Computed values

Ba$_2$Mg(BO$_3$)$_2$ [R$\bar{3}$m, rhombohedral] by DFT-r2SCAN -> formation energy -3.02 eV/atom
Li$_5$SiN$_3$ [Imm2, orthorhombic], start: r²SCAN by GW (G0W0@r2SCAN) -> theoretical band gap 4.39 eV
ScCu$_4$Sn [F$\bar{4}$3m, cubic] by DFT-r2SCAN -> formation energy -0.21 eV/atom
Cr$_2$CCl$_2$ [P$\bar{3}$m1, trigonal] by r2SCAN+rVV10 -> largest atomic moment 2.37 μB, magnetisation 0.00 T, lead of parallel spins over the best other order -377.6 meV per magnetic atom
wurtzite MnSe by DFT-r2SCAN -> volume 25.0 Å³/atom [lab value: volume 24.70 Å³/atom (diffraction)]
Li$_4$ZnS$_3$ [P3m1, trigonal] by DFT-HSE06 -> theoretical band gap 2.62 eV
Ba$_3$Nb$_2$O$_8$ [C2/m, monoclinic] by DFT-r2SCAN -> magnetic moment 0.00 μB/atom
Ca$_4$Ni$_2$RuC$_5$ [C2/m, monoclinic] by DFT-r2SCAN -> density 3.78 g/cm³, energy above competing phases 40 meV/atom, cohesive energy 5.37 eV/atom, states at Fermi level 0.39 per eV per atom